Simulation summary

Crystal  Symmetry  System  Method  Remark  Result  observed
Ta2Zr  P63/mmc, No. 194  -  HISS  -  calculated band-gap energy 0.0 eV  -
AlNbO4  C2/c  (110) surface, 8.6 Å film  WC  -  CBM depth below vacuum 4.3 eV  -
CrF6GaIn  C2, No. 5  neutral H_i defect, 27-atom simulation cell  r2SCAN+rVV10  -  total magnetization of the cell 11 μB; largest on-site spin moment 3.268 μB  -
AgBi2Pt (10-10) surface  P-3m1, No. 164  d_slab = 11.5 Å  HSE12  -  WF 4.2 eV  -
CoGe2ScZr  C2/m, No. 12  -  LDA  -  density of states within about 0.4 eV of the Fermi energy 0.640 states/eV per atom  -
As4BeCdSn2  I-4, No. 82  Bi_Sn defect (site 2 of 2), site fraction 1/8  r2SCAN  -  unit-cell parameter a 5.860 Å; length of lattice vector c 11.87 Å; average nearest-neighbor distance at the 4-coordinate dopant site 2.776 Å; per-atom volume change ΔV/V0 1.378 %  -
ZrICl  C2/m  sheet, 1 layer  PET-OMAD-S+D3(BJ) (machine-learned potential)  -  cleavage energy Ecl 0.5 J/m2  -
Ti4Zn  I4/mmm, No. 139  neutral Ti_Zn defect, 25-atom simulation cell  WC  -  density of states within about 0.4 eV of the Fermi energy 1.383 states/eV per atom  -
MgRh2Pt  P4/mmm  neutral Rh vacancy, 32-atom cell, from the pure elements  r2SCAN  -  E_f 1.4 eV  -
SrScAgSSe2  Cmcm  -  r2SCAN  -  formation energy per atom -1.7 eV atom⁻¹  -
TiTe2  P63mc  Bi substituting for Te (site 1 of 2), 1 in 16  rev-vdW-DF2  -  density of states within about 0.4 eV of the Fermi energy 0.562 states/eV per atom  -
Fe6Co  -  (11-20) film, about 10 Å thick ({321} on the underlying cubic axes), with Ru for the outermost Fe  LDA  -  calculated band-gap energy 0.0 eV  -
InLa2Pd3Sn4  P-4m2, No. 115  neutral V_Sn defect (site 3 of 3), 30 atoms per supercell, pure elements as reference  r2SCAN  -  E_f 1.1 eV  -
AuIn4IrSr2  Pm, No. 6  -  LDA  -  density of states within about 0.4 eV of the Fermi energy 0.478 states/eV per atom  -
AlFeHfPt (110) surface  F-43m, No. 216  d_slab = 4.4 Å  PBEsol+DMFT  -  max. long-lived d moment (PM state) 1.176 μB; largest instantaneous d-shell magnetic moment 2.077 μB; mass enhancement factor 2.171  -
zircon-type scandium vanadate  I41/amd, No. 141  -  r2SCAN  -  calculated largest Eg near the Fermi energy 2.993 eV; calculated HOMO-LUMO energy gap ΔEHL 2.993 eV  optical gap = 3.49 eV (77 K, lowest band of the luminescence excitation spectrum)
AlAuCu2S4  I-42m, No. 121  Zn_Al defect, site fraction 1/4  AM05  -  density of states within about 0.4 eV of the Fermi energy 0.605 states/eV per atom  -
Fr2Ni3Te4  Fmmm, No. 69  -  HISS  -  calculated Eg^dir 2.214 eV; hole eff. mass (directional harmonic avg.) 0.558 m₀  -
RuV3  Fm-3m, No. 225  -  r2SCAN+SOC  -  calculated band-gap energy 0.0 eV  -
O7PbTi3  P21/m, No. 11  Ta_Ti defect (site 3 of 3), site fraction 1/12  MS-PBEl  doubtful: it includes the strain energy of another functional's geometry  substitution energy 1.6 eV  -
Fe2KLaO6  P4/mmm, No. 123  neutral V_La defect, 40-atom simulation cell  MS1  -  density of states within about 0.4 eV of the Fermi energy 0.244 states/eV per atom; degree of spin polarisation around EF -17.55 %; largest on-site spin moment 3.081 μB  -
Sc2InAl3N6  P-3m1  Ge substituting for Al (site 2 of 2), 1 in 12  N12  -  substitution energy 3.3 eV  -
La2AgAuSi2  C2/m  -  r2SCAN  -  cell volume per atom 24 Å3/atom  -
AlGaSe4Sr (101) surface  P4/nbm, No. 125  d_slab = 7.2 Å  BEEF-vdW  -  calculated Eg^dir 1.963 eV  -